Relaxed structures from a DFT study of Ti on Sn's site in SnO (P4/nmm)

They can include metastable forms and reference structures, such as a clean host or a free molecule. Learned potentials proposed many of the starting structures, and made any amorphous part.

A periodic cell (O24Sn23Ti, charge +2), relaxed in DD-RSH-CAM:
48
Lattice="7.5891 -3.7946 4.7668 3.7946 7.5891 -4.7668 -3.7946 7.5891 4.7668" pbc="T T T"
Sn 2.884 2.875 -1.122
Sn 2.858 6.672 -1.106
Sn 6.608 6.657 -1.098
Sn 2.86 10.405 -1.107
O 2.817 0.945 0.035
O 0.966 2.817 0.033
O 4.728 2.835 0.013
O 8.533 2.867 0.007
O 6.625 4.747 -0.003
O 2.852 4.756 -0.029
O 4.725 6.648 0.044
O 8.522 6.642 -0.014
O 0.962 6.665 -0.007
O 2.854 8.541 0.041
O 6.632 8.532 0.046
O 0.951 10.416 -0.008
O 4.737 10.427 0.04
Ti 0.948 0.95 0.579
Sn 0.965 4.763 1.12
Sn 4.745 4.753 1.129
Sn 8.521 4.753 1.133
Sn 0.948 8.54 1.119
Sn 0.963 12.319 1.118
Sn 4.753 0.958 1.15
Sn 4.74 8.538 1.168
Sn 6.603 -0.908 3.642
Sn 6.634 2.854 3.648
Sn -0.898 6.616 3.643
Sn 6.6 10.398 3.648
Sn 2.826 2.824 3.661
Sn 2.852 6.647 3.667
Sn 6.628 6.622 3.659
Sn 2.837 10.43 3.667
O -0.944 4.733 4.74
O 2.842 4.733 4.749
O 6.677 -2.833 4.799
O 6.672 0.957 4.766
O 4.729 2.833 4.756
O 6.635 4.731 4.781
O 4.737 6.642 4.793
O -2.845 6.674 4.8
O 0.951 6.662 4.78
O 2.86 8.549 4.796
O 6.652 8.531 4.767
Sn 4.74 0.958 5.892
Sn 0.961 4.733 5.89
Sn 4.736 4.733 5.893
Sn 4.746 8.541 5.899

A periodic cell (O24Sn23Ti), relaxed in DD-RSH-CAM with forces of up to 0.23 eV/Å left:
48
Lattice="7.5891 -3.7946 4.7668 3.7946 7.5891 -4.7668 -3.7946 7.5891 4.7668" pbc="T T T"
Sn 2.882 2.895 -1.128
Sn 6.597 6.648 -1.138
Sn 2.859 6.671 -1.129
Sn 2.863 10.408 -1.138
O 2.814 0.947 0.007
O 0.955 2.82 0.022
O 4.73 2.837 0.027
O 8.552 2.86 0.023
O 2.841 4.743 0.012
O 6.633 4.736 0.038
O 4.732 6.64 0.027
O 0.95 6.653 0.019
O 2.85 8.546 0.022
O 6.637 8.522 0.001
O 0.945 10.432 0.014
O 2.847 12.339 0.014
Ti 0.954 0.951 0.61
Sn 4.725 0.953 1.148
Sn 0.956 4.752 1.131
Sn 8.543 4.758 1.15
Sn 0.946 8.543 1.137
Sn 4.751 8.543 1.14
Sn 0.965 12.33 1.139
Sn 4.743 4.753 1.156
Sn 6.599 -0.917 3.632
Sn 2.814 2.806 3.604
Sn -0.912 6.597 3.633
Sn 6.601 10.392 3.639
Sn 6.64 2.853 3.655
Sn 6.638 6.637 3.664
Sn 2.859 6.654 3.662
Sn 2.844 10.439 3.679
O 2.844 4.749 4.742
O 6.682 -2.844 4.779
O 4.747 -0.954 4.76
O 6.655 0.945 4.771
O 0.952 2.85 4.774
O 4.74 2.832 4.76
O 6.633 4.741 4.782
O -2.846 6.669 4.79
O 0.949 6.658 4.773
O 4.75 6.652 4.794
O 6.649 8.542 4.785
O 2.854 8.554 4.812
Sn 4.736 0.947 5.891
Sn 0.968 4.74 5.891
Sn 4.717 4.724 5.888
Sn 4.749 8.544 5.921
